Computed values

Li5Ta3S10 (C2/m, no. 12), non-spin-polarized
functional: DFT-r2SCAN
volume: 18.6 Å³ per atom

Ru2SiTe4 (Fd-3m, no. 227)
functional: DFT-r2SCAN
volume: 25.3 Å³ per atom

I (Cmce)
functional: DFT-PBE
volume: 51.5 Å³ per atom

ErPdGe (P-62m)
functional: DFT-PBE
volume: 19.3 Å³ per atom

ThSbI (Pnma, no. 62), non-spin-polarized
functional: r2SCAN+rVV10
volume: 33.4 Å³ per atom

Li2AgF6 (P42/mnm)
functional: DFT-r2SCAN
volume: 11.2 Å³ per atom

ScMoO2(OH)2 (Fdd2, no. 43)
functional: r2SCAN+U
volume: 9.5 Å³ per atom

NiAs-type VS (P6_3/mmc, no. 194), non-spin-polarized
functional: DFT-r2SCAN
volume: 13.2 Å³ per atom
measured: VS (P63/mmc): volume 14.21 Å³/atom (diffraction)

ScMnCo4 (P-6m2)
functional: DFT-r2SCAN
volume: 13.5 Å³ per atom

UGe2 (Cmmm)
functional: DFT-r2SCAN
volume: 21.2 Å³ per atom

NaMnO2 (C2/m)
functional: r2SCAN+U+rVV10
volume: 10.8 Å³ per atom
measured: NaMnO2 (Pmmn): volume 10.84 Å³/atom (diffraction)

LiCaIr4B4 (F222, no. 22)
functional: DFT-r2SCAN
volume: 14.2 Å³ per atom

orthorhombic Ca2Sn
functional: DFT-r2SCAN
volume: 31.9 Å³ per atom

KCrSnS4 (Pm, no. 6)
functional: DFT-r2SCAN
volume: 24.6 Å³ per atom

CsTlBr3 (Fm-3m)
functional: DFT-r2SCAN
volume: 40.0 Å³ per atom

Rb3Cl2 (R-3m)
functional: optB86b-vdW
volume: 44.5 Å³ per atom

Ba2GaNbO6 (Fm-3m, no. 225)
functional: DFT-r2SCAN
volume: 13.1 Å³ per atom

HfTi3Ge (I4/mmm, no. 139)
functional: DFT-PBE
volume: 17.7 Å³ per atom

Cs2SrPbSn3 (Pmn21)
functional: DFT-r2SCAN
volume: 43.2 Å³ per atom

RbGeBr3 (Pna2_1, no. 33)
functional: DFT-r2SCAN
volume: 35.8 Å³ per atom
measured: volume 34.80 Å³/atom (diffraction)

RbRuBr3 (Pm-3m, no. 221)
functional: r2SCAN+rVV10
volume: 28.0 Å³ per atom

LiBaAs (P-6m2, no. 187)
functional: HSEsol
volume: 26.2 Å³ per atom

PbFeF7 (C2/m)
functional: r2SCAN+U
volume: 13.4 Å³ per atom

Lu3InC (Pm-3m, no. 221)
functional: DFT-r2SCAN
volume: 21.5 Å³ per atom